First-principles data

Calculations on W3Sb7 (space group Im-3m) with r2SCAN yield a mean atomic volume of 22 Å³ per atom.
Calculations on Ge3Si5 (space group Amm2) (+3% biaxial strain in the (001) plane) with CHGNet 0.3.0 (machine-learned potential) yield a mean atomic volume of 22 Å³ per atom.
With MEAM (force field), we obtain for Al5Co4Ni (space group #83) (-1.2% biaxial strain in the (001) plane) a mean atomic volume of 12 Å³ per atom.
When SeZn (F-43m) is measured, the volume is 22.76 Å³/atom (diffraction). With MACE-MPA-0 (machine-learned potential), we obtain for 4H-SeZn a mean atomic volume of 24 Å³ per atom.
Calculations on Ni2SiTa (space group #99) with PET-OMat-S (machine-learned potential) yield a mean atomic volume of 13 Å³ per atom.
In experiments on Cu (Fm-3m), the volume is 11.58 Å³/atom (diffraction). With r2SCAN, we obtain for hcp Cu a mean atomic volume of 11 Å³ per atom.
Calculations on CaNbO6PbZr (space group #216) with SevenNet-l3i5 (machine-learned potential) yield a mean atomic volume of 14 Å³ per atom.
Calculations on MgZn3O4 (space group Amm2) with PBE yield a mean atomic volume of 12 Å³ per atom.
Calculations on NiV2 (space group #225) with SevenNet-l3i5 (machine-learned potential) yield a mean atomic volume of 14 Å³ per atom.
With PBEsol, we obtain for CuO3PbSr (space group #44) (at 2.5 GPa) a mean atomic volume of 14 Å³ per atom.
With rev-vdW-DF2, we obtain for WSbCl (space group P-6m2) a mean atomic volume of 21 Å³ per atom.
With PBE, we obtain for OsTeSe (space group Pmn21) a mean atomic volume of 22 Å³ per atom.
With PBE, we obtain for AlGaNAs (space group Pm) a mean atomic volume of 17 Å³ per atom.
With PET-OMat-S (machine-learned potential), we obtain for B4CoFe2Ni (space group #6) (-1% biaxial strain in the (001) plane) a mean atomic volume of 8 Å³ per atom.
With PBEsol, we obtain for In2O6Sn3 (space group #139) a mean atomic volume of 15 Å³ per atom.
Calculations on AlBi2FeO6 (space group #123) (at 6 GPa) with PBEsol yield a mean atomic volume of 10 Å³ per atom.
With LDA, we obtain for S3SnTeTi (space group #156) (-0.5% biaxial strain in the (0001) plane) a mean atomic volume of 22 Å³ per atom.
Calculations on I4LiNa3 (space group #215) with PW91 yield a mean atomic volume of 43 Å³ per atom.
Calculations on Al4PAs2Sb (space group Pmm2) (+1.6% uniaxial strain along [100]) with GFN1-xTB (tight binding) yield a mean atomic volume of 22 Å³ per atom.
With PBE, we obtain for N5Sc4Y (space group #71) (-1.5% biaxial strain in the (001) plane) a mean atomic volume of 12 Å³ per atom.
When Te (P3121) is measured, the volume is 33.99 Å³/atom (diffraction). With LDA, we obtain for Te (space group Pm-3m) (started as Pmma) a mean atomic volume of 31 Å³ per atom.
Calculations on CdZn3S2Te2 (space group P-4m2) with MACE-MPA-0 (machine-learned potential) yield a mean atomic volume of 26 Å³ per atom.
Calculations on Co5Ni4Pd (space group #156) (-0.75% biaxial strain in the (0001) plane) with EAM (force field) yield a mean atomic volume of 11 Å³ per atom.
With PBE, we obtain for Al2Mo (space group #141) a mean atomic volume of 15 Å³ per atom.